{"formula": "rhombohedral Hg2PI", "sg": "R3m", "case": "[11-20] axis strained uniaxially by -1.2%", "xc": "PBE+D3(BJ)", "lattice parameter along the a axis [Å]": 4.388, "lattice constant c [Å]": 23.02, "ρ [g/cm³]": 7.332, "mean nearest-neighbour (NN) spacing [Å]": 2.609, "smallest first-neighbour distance of mercury [Å]": 2.443, "maximum distance from Hg to its first-shell neighbors [Å]": 2.530}
{"formula": "orthorhombic MgAl3B8", "sg": "Pmmm", "xc": "GGA-PBEsol", "lattice parameter along the a axis [Å]": 3.271, "cell length b [Å]": 5.225, "lattice constant c [Å]": 6.036, "ρ [g/cm³]": 3.086, "mean nearest-neighbour (NN) spacing [Å]": 1.945}
{"formula": "tetragonal magnesium fluorosilicate (MgSiF6)", "sg": "P4/mmm", "xc": "rev-vdW-DF2", "lattice parameter along the a axis [Å]": 3.697, "ρ [g/cm³]": 2.576, "mean nearest-neighbour (NN) spacing [Å]": 1.752}
{"formula": "monoclinic TaNb2VO10", "sg": "Pm", "xc": "GGA-PBEsol", "lattice parameter along the a axis [Å]": 3.925, "cell length b [Å]": 3.772, "lattice constant c [Å]": 12.65, "ρ [g/cm³]": 5.123, "mean nearest-neighbour (NN) spacing [Å]": 1.827, "lattice parameter β (conventional cell) [deg]": 90.05}
{"formula": "tetragonal LuCoGa5", "sg": "P4/mmm", "case": "[001] axis strained uniaxially by -2%", "xc": "GGA-PBE", "lattice parameter along the a axis [Å]": 4.221, "lattice constant c [Å]": 6.617, "ρ [g/cm³]": 8.207, "mean nearest-neighbour (NN) spacing [Å]": 2.599, "smallest first-neighbour distance of cobalt [Å]": 2.467, "maximum distance from Co to its first-shell neighbors [Å]": 2.467, "lab value": "unstrained LuCoGa5 (HoCoGa5 type, P4/mmm): a = 4.146, c = 6.708 Å"}
{"formula": "Ni2In-type dicobalt germanide", "case": "at a pressure of 4 GPa", "xc": "GGA-PBE", "lattice parameter along the a axis [Å]": 3.977, "lattice constant c [Å]": 4.968, "ρ [g/cm³]": 9.294, "mean nearest-neighbour (NN) spacing [Å]": 2.359, "smallest first-neighbour distance of cobalt [Å]": 2.296, "maximum distance from Co to its first-shell neighbors [Å]": 2.611, "lab value": "Co2Ge (NiAs type, P63/mmc) at ambient pressure: a = 3.93, c = 5 Å (composition may deviate from nominal); Co2Ge (hexagonal, P63/mmc) at ambient pressure: density 8.91 g/cm³"}
{"formula": "monoclinic Ni3Sn2Sb2", "sg": "C2/m", "case": "+2% equibiaxial strain in (001)", "xc": "GGA-PBE", "lattice parameter along the a axis [Å]": 12.59, "cell length b [Å]": 4.177, "lattice constant c [Å]": 5.217, "ρ [g/cm³]": 8.163, "mean nearest-neighbour (NN) spacing [Å]": 2.622, "smallest first-neighbour distance of tin [Å]": 2.666}
{"formula": "B3Sb2As", "sg": "Imm2", "case": "-1.5% biaxial strain in the (001) plane", "xc": "GGA-PBEsol", "lattice parameter along the a axis [Å]": 3.538, "cell length b [Å]": 10.62, "lattice constant c [Å]": 5.134, "ρ [g/cm³]": 6.042, "mean nearest-neighbour (NN) spacing [Å]": 2.121, "smallest first-neighbour distance of boron [Å]": 2.051}
{"formula": "hexagonal MoSSe", "sg": "P-6m2", "case": "at a pressure of 1 GPa", "xc": "PBE+D3(BJ)", "lattice parameter along the a axis [Å]": 3.199, "lattice constant c [Å]": 12.23, "ρ [g/cm³]": 6.339, "mean nearest-neighbour (NN) spacing [Å]": 2.460}
{"formula": "alpha-quartz silicon dioxide", "sg": "P3_221", "case": "at a pressure of 3 GPa", "xc": "GGA-PBEsol", "lattice parameter along the a axis [Å]": 4.816, "lattice constant c [Å]": 5.344, "ρ [g/cm³]": 2.788, "mean nearest-neighbour (NN) spacing [Å]": 1.618, "smallest first-neighbour distance of oxygen [Å]": 1.618, "maximum distance from O to its first-shell neighbors [Å]": 1.624, "lab value": "SiO2 (P3221) at ambient pressure: a = 4.914, c = 5.406 Å (diffraction); SiO2 (α-quartz (low quartz), P3121) at ambient pressure: density 2.65 g/cm³"}
{"formula": "rhombohedral Ta3Co8Al", "sg": "R3m", "case": "at a pressure of 10 GPa", "xc": "GGA-PBE", "lattice parameter along the a axis [Å]": 4.672, "lattice constant c [Å]": 22.89, "ρ [g/cm³]": 11.99, "mean nearest-neighbour (NN) spacing [Å]": 2.448, "smallest first-neighbour distance of cobalt [Å]": 2.318, "maximum distance from Co to its first-shell neighbors [Å]": 2.354}
{"formula": "monoclinic GeSi5C5Sn", "sg": "Pm", "case": "+1% equibiaxial strain in (001)", "xc": "GGA-PBEsol", "lattice parameter along the a axis [Å]": 5.805, "cell length b [Å]": 3.173, "lattice constant c [Å]": 8.213, "ρ [g/cm³]": 4.303, "mean nearest-neighbour (NN) spacing [Å]": 1.961, "smallest first-neighbour distance of germanium [Å]": 2.216}
{"formula": "orthorhombic AgCu3O2", "sg": "Cmce", "case": "+2% equibiaxial strain in (001)", "xc": "r²SCAN", "lattice parameter along the a axis [Å]": 5.899, "cell length b [Å]": 6.978, "lattice constant c [Å]": 8.289, "ρ [g/cm³]": 6.434, "mean nearest-neighbour (NN) spacing [Å]": 1.888, "smallest first-neighbour distance of oxygen [Å]": 1.826}
{"formula": "monoclinic W3MoS5Se3", "sg": "Cm", "xc": "PBE+D3(BJ)", "lattice parameter along the a axis [Å]": 25.38, "cell length b [Å]": 3.200, "lattice constant c [Å]": 5.540, "ρ [g/cm³]": 7.900, "mean nearest-neighbour (NN) spacing [Å]": 2.436, "lattice parameter β (conventional cell) [deg]": 102.6}
{"formula": "Li2GaAlO4", "sg": "C2/m", "xc": "GGA-PBEsol", "lattice parameter along the a axis [Å]": 9.684, "cell length b [Å]": 2.858, "lattice constant c [Å]": 4.964, "ρ [g/cm³]": 4.282, "mean nearest-neighbour (NN) spacing [Å]": 1.976, "lattice parameter β (conventional cell) [deg]": 99.75}
{"formula": "tetragonal RhAuPb4", "sg": "I422", "xc": "GGA-PBE", "lattice parameter along the a axis [Å]": 7.114, "lattice constant c [Å]": 5.858, "ρ [g/cm³]": 12.64, "mean nearest-neighbour (NN) spacing [Å]": 3.007, "smallest first-neighbour distance of lead [Å]": 3.046, "maximum distance from Pb to its first-shell neighbors [Å]": 3.778}
{"formula": "monoclinic Na2CoO2", "sg": "C2/c", "xc": "PBE+U", "lattice parameter along the a axis [Å]": 12.40, "cell length b [Å]": 11.93, "lattice constant c [Å]": 6.050, "lattice parameter β (conventional cell) [deg]": 118.5}
{"formula": "trigonal Ge2Y2Te5", "sg": "P-3m1", "case": "+1.5% equibiaxial strain in (0001)", "xc": "rev-vdW-DF2", "lattice parameter along the a axis [Å]": 4.360, "lattice constant c [Å]": 17.23, "ρ [g/cm³]": 5.626, "mean nearest-neighbour (NN) spacing [Å]": 3.005, "smallest first-neighbour distance of germanium [Å]": 3.015, "maximum distance from Ge to its first-shell neighbors [Å]": 3.046}
{"formula": "orthorhombic InAlAsSb", "sg": "Pmm2", "case": "-3% equibiaxial strain in (100)", "xc": "GGA-PBE", "lattice parameter along the a axis [Å]": 4.454, "cell length b [Å]": 4.245, "lattice constant c [Å]": 11.95, "ρ [g/cm³]": 4.976, "mean nearest-neighbour (NN) spacing [Å]": 2.606, "smallest first-neighbour distance of arsenic [Å]": 2.495}
{"formula": "YAH (yttrium orthoaluminate)", "case": "+4.5% equibiaxial strain in (11-20)", "xc": "GGA-PBE", "lattice parameter along the a axis [Å]": 3.563, "lattice constant c [Å]": 11.98, "ρ [g/cm³]": 4.316, "mean nearest-neighbour (NN) spacing [Å]": 1.979, "smallest first-neighbour distance of oxygen [Å]": 1.885, "maximum distance from O to its first-shell neighbors [Å]": 2.134, "lab value": "unstrained YAlO3 ((1,0)-type, P63/mmc): a = 3.68, c = 10.52 Å; unstrained YAlO3 (orthorhombic perovskite, Pnma): density 5.35 g/cm³"}
{"formula": "tetragonal MgSnO2", "sg": "P4mm", "xc": "PBE+D3(BJ)", "lattice parameter along the a axis [Å]": 3.865, "lattice constant c [Å]": 4.577, "ρ [g/cm³]": 4.251, "mean nearest-neighbour (NN) spacing [Å]": 2.055, "smallest first-neighbour distance of oxygen [Å]": 2.001, "maximum distance from O to its first-shell neighbors [Å]": 2.220}
{"formula": "MnPtNi6", "sg": "Fm-3m", "case": "-1.2% biaxial strain in the (111) plane", "xc": "GGA-PBEsol", "lattice parameter along the a axis [Å]": 7.087, "ρ [g/cm³]": 11.24, "mean nearest-neighbour (NN) spacing [Å]": 2.490, "smallest first-neighbour distance of platinum [Å]": 2.490, "maximum distance from Pt to its first-shell neighbors [Å]": 2.522, "strain perpendicular to the (111) plane [%]": 0.697}
{"formula": "cubic perovskite calcium tin oxide", "xc": "GGA-PBE", "lattice parameter along the a axis [Å]": 4.066, "ρ [g/cm³]": 5.107, "mean nearest-neighbour (NN) spacing [Å]": 2.202, "lab value": "a = 3.945 Å (diffraction); CaSnO3 (perovskite type, Pnma): density 5.572 g/cm³ (X-ray cell volume)"}
{"formula": "inverse spinel cobalt orthotitanate", "sg": "Imma", "xc": "PBE+U", "lattice parameter along the a axis [Å]": 5.955, "cell length b [Å]": 6.013, "lattice constant c [Å]": 8.615}
{"formula": "rhombohedral Hg5S3SeTe", "sg": "R3m", "xc": "GGA-PBEsol", "lattice parameter along the a axis [Å]": 4.282, "lattice constant c [Å]": 52.74, "ρ [g/cm³]": 7.769, "mean nearest-neighbour (NN) spacing [Å]": 2.592, "smallest first-neighbour distance of mercury [Å]": 2.540, "maximum distance from Hg to its first-shell neighbors [Å]": 2.821}
{"formula": "trigonal Si2CGe", "sg": "P3m1", "case": "at a pressure of 2 GPa", "xc": "GGA-PBEsol", "lattice parameter along the a axis [Å]": 3.378, "lattice constant c [Å]": 5.934, "ρ [g/cm³]": 3.987, "mean nearest-neighbour (NN) spacing [Å]": 2.021, "smallest first-neighbour distance of germanium [Å]": 2.270, "maximum distance from Ge to its first-shell neighbors [Å]": 2.365}
{"formula": "HfTiSSe3", "case": "sheet", "xc": "GGA-PBE", "lattice parameter along the a axis [Å]": 3.631, "cell length b [Å]": 12.57, "mean nearest-neighbour (NN) spacing [Å]": 2.544, "vertical height h between the lowest and highest atoms [Å]": 3.239}
{"formula": "Ga2InAl2N5", "sg": "R3m", "case": "-2% biaxial strain in the (0001) plane", "xc": "LDA", "lattice parameter along the a axis [Å]": 2.915, "lattice constant c [Å]": 36.95, "ρ [g/cm³]": 6.929, "mean nearest-neighbour (NN) spacing [Å]": 2.057, "smallest first-neighbour distance of indium [Å]": 2.227, "maximum distance from In to its first-shell neighbors [Å]": 2.235}
{"formula": "CaSO4", "sg": "F-43m", "xc": "GGA-PBE", "lattice parameter along the a axis [Å]": 8.525, "ρ [g/cm³]": 1.459, "mean nearest-neighbour (NN) spacing [Å]": 1.604, "smallest first-neighbour distance of oxygen [Å]": 1.483, "maximum distance from O to its first-shell neighbors [Å]": 1.483, "lab value": "CaSO4 (CaSO4 II (anhydrite), Cmcm): density 2.96 g/cm³"}
{"formula": "orthorhombic CsPbBr3", "sg": "Pnma", "xc": "GGA-PBEsol", "lattice parameter along the a axis [Å]": 9.684, "cell length b [Å]": 4.546, "lattice constant c [Å]": 16.65, "ρ [g/cm³]": 5.252, "mean nearest-neighbour (NN) spacing [Å]": 3.088, "lab value": "a = 5.874 Å (perovskite, on the paper's own axes), density 4.86 g/cm³ (orthorhombic)"}
{"formula": "trigonal ferric phosphate", "case": "-0.5% equibiaxial strain in (11-20)", "xc": "GGA-PBEsol", "remark": "not the ground state", "lattice parameter along the a axis [Å]": 5.091, "lattice constant c [Å]": 11.25, "ρ [g/cm³]": 2.965, "mean nearest-neighbour (NN) spacing [Å]": 1.595, "smallest first-neighbour distance of phosphorus [Å]": 1.542, "maximum distance from P to its first-shell neighbors [Å]": 1.545, "lab value": "unstrained FePO4 (berlinite type (alpha-FePO4), P3121): a = 5.027, c = 11.25 Å (powder XRD); unstrained FePO4 (α, trigonal, P3121): density 3.02 g/cm³"}
{"formula": "trigonal PbSiCSn", "sg": "P3m1", "xc": "rev-vdW-DF2", "lattice parameter along the a axis [Å]": 3.308, "lattice constant c [Å]": 17.70, "ρ [g/cm³]": 7.247, "mean nearest-neighbour (NN) spacing [Å]": 2.386, "smallest first-neighbour distance of silicon [Å]": 1.834, "maximum distance from Si to its first-shell neighbors [Å]": 1.994}